| Compound | Symmetry | System | Functional | Result | expt. |
|---|---|---|---|---|---|
| Bi2STeCl2 | No. 156 | - | r2SCAN+D3(BJ)-ATM | formation energy -0.74 eV per atom | - |
| L12-ordered Fe3Pt | - | under biaxial strain of -1.2% in the (110) plane | r2SCAN | volume 13.2 Å³ per atom | unstrained Fe3Pt (Pm-3m): volume 14.49 Å³/atom (diffraction) |
| Ba2TiTaO6 | No. 225 | - | LDA | density of states within about 0.2 eV of the Fermi level 0.205 states/eV per atom | - |
| TaMo3 | No. 71 | +1.5% [010]/[001] shear strain | r2SCAN | density of states within about 0.2 eV of the Fermi level 0.440 states/eV per atom; mean Fermi velocity 7.584 10⁵ m/s; energy relative to the unstrained cell 1.704 meV/atom; shear stress 2.282 GPa | - |
| Eu2Ag2Al | Immm | - | BEEF-vdW | density of states within about 0.2 eV of the Fermi level 0.908 states/eV per atom; spin polarisation near the Fermi level 34.02 %; largest spin moment on one atom 6.648 μB | - |
| MgYZnGa | No. 216 | with the lattice vectors of MgYAuGa | r2SCAN | mean distance to the nearest neighbour 2.979 Å; mean distance from the Zn site to its 8 nearest neighbours 2.979 Å | - |
| TiHfGaAl | No. 47 | - | rMS-RPBEl | formation energy -0.43 eV per atom | - |
| CsPbBr3 | Cmcm | +2.4% biaxial strain in the (010) plane | r2SCAN | longest distance from Br to its first shell of neighbours 3.071 Å; strain normal to the (010) plane -4.049 % | - |